Q: What does PBEsol give for MgLi2SiS4 in C2?
A: The volume is 20.0 Å³/atom.

Task: estimate the r2SCAN result for In7GaN5Sb3 in R3m.
Answer: density of states within about 0.4 eV of the Fermi level 0.203 states/eV per atom

Task: estimate the r2SCAN+rVV10 result for SrAsH in R3m (-0.75% biaxial strain in the (0001) plane).
Answer: onset of strong absorption (10 per μm) 2.123 eV, reflectance at 589 nm 28.95 %, refractive index at 589 nm 3.263, extinction coefficient at 589 nm 0.444, refractive index at 193 nm 2.024 and extinction coefficient at 193 nm 1.925

Task: estimate the r2SCAN result for CsRbH2Cl4 in I422.
Answer: calculated band gap 6.09 eV

Q: What does rVV10 give for C16H6F4N2O2 in P2_1/c, no. 14 (under 4 GPa pressure)?
A: The lowest optical phonon at the zone centre (negative if imaginary) is 56.99 cm⁻¹.

Q: What does r2SCAN give for BiAg3Se4 in I-42m, no. 121?
A: The volume is 28.3 Å³/atom.

Task: estimate the PET-OMAD-S (machine-learned potential) result for GaB4AsSb4 in R3m, no. 160.
Answer: bulk modulus 93 GPa

Q: What does TM give for ZnPbMg2Se4 in Pm, no. 6?
A: The calculated band gap is 0.95 eV.

Q: What does HSE06 give for La2Zr2O7 in Fd-3m (-1.2% biaxial strain in the (111) plane)?
A: The calculated band gap is 5.63 eV.

Task: estimate the HSE06+D3(BJ) result for C6H4ClNO in P2_1, no. 4 (remark: doubtful: the cell isn't fully relaxed).
Answer: electron effective mass 4.14 m_e

Q: What does r2SCAN give for ScInN2 in P-3m1, no. 164 (P-3m1 ordered phase, 25% dissimilar pairs)?
A: The volume is 14.1 Å³/atom.

Task: estimate the HSE06 result for Cd2BeTe2Se in Cm, no. 8 (fixed BeZn2Te2Se cell).
Answer: calculated smallest direct gap 1.773 eV

Task: estimate the PBEsol result for BaBi2S4 in Cmcm (remark: doubtful).
Answer: hole mass (harmonic mean over directions) 0.355 m_e

Task: estimate the LDA result for Pd5Co3 in P4/mmm, no. 123 (under biaxial strain of +1.5% in the (001) plane).
Answer: volume 12.9 Å³/atom

Q: What does Stillinger-Weber (force field) give for ZnSe in R3m, no. 160 (under biaxial strain of +1.5% in the (0001) plane, other dimensions fixed)?
A: The energy relative to the unstrained cell is 4.729 meV/atom and the mean in-plane stress, positive in tension is 2.236 GPa.

Task: estimate the optPBE-vdW result for Si5CSn4 in R3m, no. 160 (under biaxial strain of -0.5% in the (11-20) plane).
Answer: density of states within about 0.2 eV of the Fermi level 0.075 states/eV per atom

Q: What does PET-MAD-S 1.6 (machine-learned potential) give for PtTl2F6 in P-3m1 (remark: without LO-TO splitting)?
A: The highest zone-center phonon is 559 cm-1.

Q: What does HSE06 give for Ir7Cu in Fm-3m, no. 225?
A: The calculated band gap is 0.00 eV.

Task: estimate the r2SCAN result for Cd2Na2AsP in P-4m2, no. 115.
Answer: formation energy -0.45 eV/atom

Task: estimate the r2SCAN result for Y3Ni2Ag3 in P-62m (+2% biaxial strain in the (0001) plane).
Answer: volume 20.6 Å³/atom

Q: What does HSE06 give for WO3 in P-421m (-1.6% uniaxial strain along [001])?
A: The calculated smallest direct gap is 2.724 eV.
As measured, unstrained WO3 (P21/c) has a smallest direct gap of 3.5 eV (direct optical gap, photoelectrochemical).

Q: What does PBEsol give for In2Co in Fddd, no. 70 (uniaxial strain ε = -1.5% along [001])?
A: The volume is 17.5 Å³/atom.
In experiments on unstrained In2Co (Fddd), the volume is 18.46 Å³/atom (diffraction).

Q: What does HSE06 give for AgAlSiTe4 in I-4 (+2.4% uniaxial strain along [001])?
A: The calculated smallest direct gap is 2.413 eV, the hole mass (harmonic mean over directions) is 0.332 m_e, the energy relative to the unstrained cell is 1.591 meV/atom and the uniaxial stress, positive in tension is 0.707 GPa.

Task: estimate the WC result for HgMg2S2Te in Cm, no. 8.
Answer: volume 26.4 Å³/atom

Task: estimate the HSE06 result for CuK3S2 in I4_1/amd, no. 141.
Answer: calculated smallest direct gap 3.346 eV

Task: estimate the DD-r2SCANH result for TiBaO3 in Amm2, no. 38.
Answer: calculated band gap 3.97 eV
Measurements on TiBaO3 (perovskite) find a band gap of 3.2 eV (approximate, undoped).

Task: estimate the PBEsol result for Ni2Pt2Co3Mn in P-4m2, no. 115 (under 16 GPa pressure).
Answer: density of states within about 0.2 eV of the Fermi level 1.184 states/eV per atom, spin polarisation near the Fermi level -5.68 % and largest spin moment on one atom 2.818 μB

Q: What does HLE17 give for Ge3Cl2Br4 in P-3m1, no. 164 (under biaxial strain of +2.4% in the (0001) plane)?
A: The calculated smallest direct gap is 3.122 eV.

Q: What does MACE-MPA-0+D3(BJ) (machine-learned potential) give for Cs3BiO4 in Imm2?
A: The lowest optical phonon at the zone centre (negative if imaginary) is -46.49 cm⁻¹.

Task: estimate the r2SCAN result for Cu3V in Pm-3m, no. 221.
Answer: magnetic moment 0.83 μB/atom

Task: estimate the r2SCAN result for MnGe2 in I4/mcm, no. 140.
Answer: density of states within about 0.4 eV of the Fermi level 0.452 states/eV per atom, spin polarisation near the Fermi level -16.33 % and largest spin moment on one atom 2.477 μB

Q: What does PET-OMat-S (machine-learned potential) give for AlGaB2As4 in Imm2, no. 44?
A: The shear modulus (Hill average) is 52.57 GPa, the Young's modulus (Hill average) is 130.5 GPa, the highest zone-centre vibration of the computed cell is 588.3 cm⁻¹, the energy relative to the Amm2 order is 27.32 meV/atom, the Poisson's ratio (Hill average) is 0.241 and the Vickers hardness (empirical estimate) is 7.938 GPa.